Computed values

We ran GLLB-SC on PbSnTeSe in No. 8 and found that its calculated band-gap energy is 1.09 eV. When ordered Si0.5Sn0.25Ge0.25 in No. 115 (1 + 1 superlattice) is calculated with HSE06, the calculated band-gap energy is 0.79 eV. When Pd4NiCu3 in No. 123 is calculated with r2SCAN, the calculated band-gap energy is 0.00 eV. When cubic BaSnO3 in No. 221 is calculated with LDA, the calculated band-gap energy is 0.70 eV. In experiments on BaSnO3 (Pm-3m), the band gap is 3.1 eV (perovskite). When rock-salt SnTe in Fm-3m is calculated with HSE06, the calculated band-gap energy is 0.24 eV. When it is measured, the band gap is 0.3 eV (NaCl type). When CoSeS in No. 31 is calculated with HSE06, the calculated band-gap energy is 0.00 eV. We ran HSE06 on Li2LaYCu4P4 in No. 164 (1 + 1 superlattice) and found that its calculated band-gap energy is 0.00 eV. When 3R-TaSe2 is calculated with r2SCAN+D3(BJ), the calculated band-gap energy is 0.00 eV. Experimentally, TaSe2 (R3m) has a band gap of 0 eV (a metal, no gap).